Simulation summary

HSE06 hybrid DFT gives a neutral Sr-site vacancy (site 1 of 2) in Ga8Mg3Sr3 (C2/m) (periodic cell with 28 atoms) an electronic DOS in a window of about ±0.4 eV centered on the Fermi energy of 0.265 states/eV per atom.
GGA-PBEsol gives Se replacing Ni in 2H-NiBaO3 (sublattice concentration 1/6) a calculated widest band gap in the vicinity of the Fermi level of 0.559 eV and a calculated gap between the highest occupied and lowest unoccupied levels of 0.559 eV.
r2SCAN meta-GGA gives Ni2PtCo (P4/mmm) an electronic DOS in a window of about ±0.4 eV centered on the Fermi energy of 0.885 states/eV per atom, an electron spin polarization in an energy window around E_F of -70.47 % and a maximum site-projected spin moment of 2.106 μ_B.
GGA-PBEsol predicts that the (11-20) surface of Hf2GaC (R-3m) (9.8 Å film) has an electronic DOS in a window of about ±0.2 eV centered on the Fermi energy of 0.609 states/eV per atom.
GGA-PBEsol predicts that a neutral Sn-site vacancy in Sn2Mg6Ba (P4/mmm) (periodic cell with 36 atoms) has an electronic DOS in a window of about ±0.4 eV centered on the Fermi energy of 0.365 states/eV per atom.
In experiments on NaN3 (C2/m), a = 6.211, b = 3.658, c = 5.323 Å (on the paper's own axes). In experiments on NaN3 (F5_1, trigonal, R-3m), the density is 1.846 g/cm³. r2SCAN meta-GGA gives NaN3 (C2/m) a unit-cell parameter a of 6.070 Å, a b-axis lattice constant of 3.619 Å, a unit cell dimension c of 5.194 Å, a crystal density of 1.961 g/cm3, an average nearest-neighbor distance of 1.493 Å and an average nearest-neighbor distance around Na (CN = 6) of 2.476 Å.
r2SCAN meta-GGA gives Pb replacing In (3-fold site) in In2S (R-3m) (sublattice concentration 1/16) a unit-cell parameter a of 3.949 Å, a unit cell dimension c of 34.55 Å, a ⟨d⟩ from the doped site to its 3 NNs of 2.920 Å and a lattice volume change on a per-atom basis of 2.715 %.
DFT-LDA predicts that Se replacing Ge in alpha-PbO2-type GeO2 (sublattice concentration 1/8) (remark: doubtful: it includes the strain energy of another functional's geometry) has a substitutional energy of 4.56 eV.
SOGGA gives BiY4Te3 (I4/mmm) an electronic DOS in a window of about ±0.2 eV centered on the Fermi energy of 0.525 states/eV per atom.
Experimentally, SrO (Fm-3m) has an electron affinity of 1 eV. r2SCAN+SOC predicts that a SrO(10-11) slab (P6_3/mmc) (t_film = 9.0 Å) has a CBM depth below vacuum of 2.44 eV.
HSE06 hybrid DFT gives Sb substituting for Sn (site 2 of 2) in K3AuSn4 (Pmmn) (1 in 16) a substitutional energy of 0.09 eV.
SevenNet-l3i5 (machine-learned potential) gives the (100) surface of BaFe2Se4 (I4/m) (3.8 Å film) a γ_surf of 0.16 J/m².